Simulation summary

Crystal	Symmetry	Functional	Remark	Calculated band gap [eV]	experiment
Ni3Si	Pm-3m	DFT-r2SCAN	-	0.00	band gap 0 eV (metallic, no gap)
La$_2$SbO$_2$	Cmce	DFT-HSE06	-	0.99	La2SbO2 (anti-ThCr2Si2 type tetragonal, I4/mmm): band gap 0.17 eV (film, optical absorption)
delafossite AgScO$_2$	R$\bar{3}$m	DFT-HSE06	-	3.51	optical gap 3.8 eV (powder, diffuse reflectance)
Zr$_2$Pb	I4/mmm	DFT-r2SCAN	-	0.00	-
Tb$_3$NS$_3$	Pnma	DFT-r2SCAN	4f levels left out	1.71	-
UCu$_4$Au	F$\bar{4}$3m	DFT-r2SCAN	-	0.00	band gap 0 eV (AuBe5 type, a metal, no gap)
YTeBr	Pmmn	r2SCAN+D4	-	1.66	-
calcite-type AlBO3	R-3c	DFT-HSE06	-	7.94	-